Calculated properties

crystal  space group  functional  remark  calculated electronic band gap [eV]  experimental value
LiVP4O12·6H2O  P-1  r2SCAN+rVV10  -  1.37  -
post-perovskite Fe2O3  Cmcm  r2SCAN+U+rVV10  -  1.52  Fe2O3 (α, R-3c): band gap = 2.2 eV (pure)
Ga4TeSe3  Cm  DFT-HSE06  -  1.58  -
BeCdTe2  I-42d  DD-RSH-CAM with spin-orbit coupling  -  2.73  -
Hf2Ni12P7  P-6  DFT-r2SCAN  -  0.00  -
calcium azide  Fddd  evGW0  -  7.09  -
AgAs2LaZn  P3m1  r2SCAN+rVV10  -  0.57  -
Mo3Al2C  P4132  DFT-HSE06  -  0.00  band gap = 0 eV (a metal, no gap)
Co2Ge4Ho3  C2/m  DFT-r2SCAN  4f levels left out  0.00  -
LaNb3O9  C2/m  DD-r2SCANH with spin-orbit coupling  -  3.88  LaNb3O9 (perovskite): band gap = 3.22 eV
perovskite BiO3Sr  -  G0W0 with spin-orbit coupling  -  1.21  -
Ba3MgSi2O8  P-3  DFT-r2SCAN  -  5.58  -